Computed values

Co3Cs5O8 (I-4)
functional: r2SCAN+U
remark: the magnetic order is undecided
largest atomic moment: 2.88 μB
magnetisation: 0.21 T
lead of parallel spins over the best other order: -241 meV per magnetic atom

KRh3O6 (P-31m)
functional: r2SCAN meta-GGA
energy of formation: -1.08 eV per atom

CaLa2Li3Tl3 (Amm2)
functional: r2SCAN meta-GGA
volume: 27.2 Å³ per atom

O4ScU (I4_1/amd)
functional: GGA-PBEsol
largest atomic moment: 0.86 μB
magnetisation: 0.17 T
size of the spin polarisation at Fermi level: 100 %
lead of parallel spins over the best other order: 32 meV per magnetic atom

CaFe2O4 (Fd-3m), compare: mixture
functional: GGA-PBEsol
volume in PBEsol: 10.95 Å³ per atom
formation energy in PBEsol: -1.703 eV per atom
largest moment on an atom in PBEsol: 3.03 μB
observed: CaFe2O4 (Pnma): formation enthalpy = -1530.9 kJ/mol (298 K)

Ir3PtSi4 (Pm)
functional: r2SCAN meta-GGA
bulk modulus: 220 GPa

KLaTe2 (R-3m)
functional: r2SCAN meta-GGA
energy of formation: -1.77 eV per atom

F4Mn2OPb (Imm2)
functional: r2SCAN+U
net moment: 0.00 μB per atom

BBiO3 (R-3c)
functional: HSE06+D3
volume: 12.8 Å³ per atom
observed: BBiO3 (P21/c): volume = 13.07 Å³/atom (diffraction)

double perovskite La2LiO6Ta
functional: HSE06 hybrid DFT
computed least direct gap: 5.67 eV
density: 7.20 g/cm³
energy above competing phases: 9 meV/atom

LaLi12Mg16 (I-43m)
functional: r2SCAN meta-GGA
volume: 21.7 Å³ per atom

F6VZr (Fm-3m), gap: HSE06, wavelength: 589, thickness: 500
functional: r2SCAN+U with independent particles and HSE06's gap, at long wavelengths
long-wave refractive index by independent particles: 1.52
long-wave birefringence by independent particles: 0.003